DFT results

[rev-vdW-DF2] rock-salt LaN in Fm-3m: volume = 18.4 Å^3/atom; vs experimental value: volume 18.50 Å³/atom (diffraction)
[r2SCAN0] CsSbSe2 in P21/c: lattice parameter along the a axis = 7.924 angstrom, unit cell dimension b = 10.324 angstrom, cell parameter along the c axis = 7.354 angstrom, crystallographic angle β = 100.85 °